Calculated properties

Experimentally, MgSiP2 (chalcopyrite, I-42d) has a band gap of 2.34 eV (UV-vis-NIR transmittance). We ran GW (G0W0@r2SCAN) on MgSiP2 (space group Pna21) and found that its calculated smallest direct band-gap energy Eg,dir is 3.01 eV, its quasiparticle renormalization factor Z at the VBM is 0.76 and its Z_CBM is 0.79.